[r2SCAN meta-GGA] Ti3Ni [P42/nbc]: volume = 15 Å³/atom
[r2SCAN meta-GGA] cubic antiperovskite Mg3SbN: volume = 16 Å³/atom
[r²SCAN+rVV10] YMoB4 [Pbam]: volume = 11 Å³/atom [experiment: volume 10.51 Å³/atom (diffraction)]
[r²SCAN+rVV10] HfTa2Ge [P42/n]: volume = 18 Å³/atom
[r2SCAN meta-GGA] Ca3CdO4 [Pm-3m]: volume = 14 Å³/atom
[r²SCAN+rVV10] MgGa2Se4 [P-3m1]: volume = 24 Å³/atom
[r²SCAN+rVV10] NaBa7MnMo7O32 [P-4]: volume = 16 Å³/atom
[DFT (PBEsol)] BaNbCN [P4/nmm]: volume = 17 Å³/atom
[r2SCAN meta-GGA] Mg2NiO4 [P4122]: volume = 10 Å³/atom
[r²SCANh] Fe2W2MoO12 [Pbcn]: volume = 17 Å³/atom
[r2SCAN meta-GGA] MoN [Cmce]: volume = 10 Å³/atom [experiment: MoN (P63mc): volume 10.01 Å³/atom (diffraction)]
[r2SCAN meta-GGA] Ti4Ir2C3 [P-3m1]: volume = 12 Å³/atom
[r2SCAN meta-GGA] ThPd3 [Pm-3m]: volume = 18 Å³/atom
[r2SCAN meta-GGA] Nb3Si2 [P4/mbm]: volume = 16 Å³/atom
[r2SCAN meta-GGA] CaTa2O6 [Pmc21]: volume = 13 Å³/atom [experiment: CaTa2O6 (Pnma): volume 12.41 Å³/atom (diffraction)]
[r2SCAN meta-GGA] NiPd2Si3 [Pnma]: volume = 14 Å³/atom
[DFT (PBEsol)] Co2Zn2N [P4/mmm]: volume = 11 Å³/atom
[r2SCAN meta-GGA] CsPt4SiTe2 [P4/mmm]: volume = 24 Å³/atom
[r2SCAN meta-GGA] KWO3 [P63/mmc]: volume = 13 Å³/atom
[r²SCAN+D3] Ti20S21 [Pmm2]: volume = 15 Å³/atom
[r²SCAN+rVV10] Cs2(N3)I [I4/mmm]: volume = 29 Å³/atom
[r²SCAN+rVV10] ScAs2I9 [P1]: volume = 37 Å³/atom
[r²SCANh] NaZn5V5O17(SO4) [P1]: volume = 12 Å³/atom
[r2SCAN meta-GGA] BaMg2Pd [Cmcm]: volume = 27 Å³/atom